First-principles data

formula, symmetry, system, functional, result, observed
CdZn3S4, P-43m, -, GGA-PBEsol, mass density 4.425 g/cm^3; mean NN distance 2.353 Å; lattice parameter a 5.473 Å; ⟨d⟩ from the S site to its 4 NNs 2.372 Å, -
B2 NiAl, Pm-3m, -2% uniaxial strain along [111], GGA-PBE, lowest zone-centre optic mode frequency (negative when imaginary) 285.8 cm^-1, -
BiSbTe3, Cc, -, GGA-PBEsol, E_form -0.1 eV per atom, -
AlB2-type TiB2, P6/mmm, -, GGA-PBEsol, V/N 8 Å³/atom, volume 8.55 Å³/atom (diffraction)